We ran DFT (PBE) on As1 Ta1 (Fm-3m) and found that its atomic volume is 18.3 Å³/atom. Measurements on unstrained ZrO2 (P21/c) find a volume of 11.88 Å³/atom (diffraction). We ran rigid-ion Morse (force field) on anatase-type ZrO₂ (uniaxial strain ε = -2.25% along [001]) and found that its atomic volume is 14.0 Å³/atom. Experiment gives unstrained H1 Pd1 (Fm-3m) a volume of 8.12 Å³/atom (diffraction). When H1 Pd1 (Fm-3m) (+0.8% equibiaxial strain in (001)) is calculated with DFT (PBEsol), the atomic volume is 8.5 Å³/atom. As measured, ZnS (P63mc) has a volume of 19.81 Å³/atom (4-layer polytype, diffraction). When 4H-ZnS (initial structure: P63mc, variant 1) is calculated with r²SCAN+D3(BJ), the atomic volume is 19.3 Å³/atom.